DFT results

Sc3HfH8 [Cmmm, orthorhombic]; r2SCAN meta-GGA; energy of formation -0.7 eV per atom
cubic trihafnium tetranitride [I-43d, cubic], spin-restricted; r2SCAN meta-GGA; volume 11 Å³ per atom [experiment: Hf3N4 (I-43d): volume 10.75 Å³/atom (diffraction)]
YTi2O5 [Pmn2_1, orthorhombic]; r2SCAN+U; largest altermagnetic splitting 0.00 eV; mean altermagnetic splitting 0.001 eV; lead of the best altermagnetic order over the best other -0.8 meV per magnetic atom
B6As [Pmna]; HSE06 hybrid DFT; calculated band gap 1.7 eV [experiment: B6As (R-3m): band gap 3.2 eV]
Co9Ge [R32, rhombohedral]; r2SCAN meta-GGA; density 8.95 g/cm³; energy above competing phases 100 meV/atom; cohesive energy 4.56 eV/atom; states at Fermi level 0.92 per eV per atom
MoMnCo2 [Cmcm, orthorhombic]; r2SCAN meta-GGA; net moment 1.7 μB per atom
In5BiSb3As [R3m, rhombohedral], (11-20) face; r2SCAN+rVV10; surface energy 0.5 J/m²
Eu3Cu2Se4 [C2/m, monoclinic]; r2SCAN meta-GGA; volume 24 Å³ per atom